Simulation summary

crystal	space group	case	measured	method	result
YInO3	P63cm	Cd substituting for Y (site 2 of 2), 1 in 6	undoped YInO3 (P63cm): band gap 3.8 eV (powder, diffuse reflectance edge)	LDA	calculated widest gap near the Fermi level 1.815 eV; calculated gap between filled and empty levels 0.000 eV
TiCo(010)	Pnma, orthorhombic	12.2 Å thick film	-	r²SCAN	mean distance to the nearest neighbour 2.360 Å; distance between the film's outermost nuclei 10.17 Å; shortest distance between two atoms 2.312 Å
CaAlF6(001)	Fm-3m, cubic	4.0 Å thick film	-	r²SCAN	mean distance to the nearest neighbour 1.853 Å; distance between the film's outermost nuclei 3.543 Å; shortest distance between two atoms 1.771 Å
LaY3Te4	Cmmm, orthorhombic	-	-	r²SCAN	lattice constant a 8.862 Å; lattice constant b 12.50 Å; lattice constant c 4.408 Å
Sc4RhZnGa2	R-3m, rhombohedral	-	-	HISS	density of states within about 0.4 eV of the Fermi level 0.355 states/eV per atom
Ca4BiTe2Br(100)	I4/mmm, tetragonal	15.7 Å thick film	-	GAM	electron affinity 2.75 eV
ordered BiOBr0.5I0.5	P4mm, tetragonal	2D form, 2L	bulk BiOBr0.5I0.5 (alloy, P4/nmm): band gap 1.81 eV (diffuse-reflectance absorption edge)	HSEsol	calculated band gap 2.17 eV
FeCo5Al4	-	(110)-cut slab, film thickness ~8 Å	-	PBEsol	work function 4.96 eV
Hf3Co2Ga4	P3, trigonal	neutral point defect V(Ga) (9-fold site), 27-atom supercell, elemental reference states	-	r²SCAN	formation energy 1.70 eV
HfSSe	C2/c, monoclinic	2D form, 1L nanosheet	-	HSE12s	calculated smallest direct gap 1.616 eV
ordered PbS0.2Se0.4Te0.4	I4mm, tetragonal	-	-	HSE06	lattice constant a 4.443 Å; lattice constant c 31.87 Å; density 7.817 g/cm³; mean distance to the nearest neighbour 2.966 Å; shortest distance between two atoms 2.819 Å
Sc2ZrAl6	P6/mmm, hexagonal	point defect Hf(Zr), 1 out of 6	-	MACE-MPA-0 (machine-learned potential)	substitution energy 0.30 eV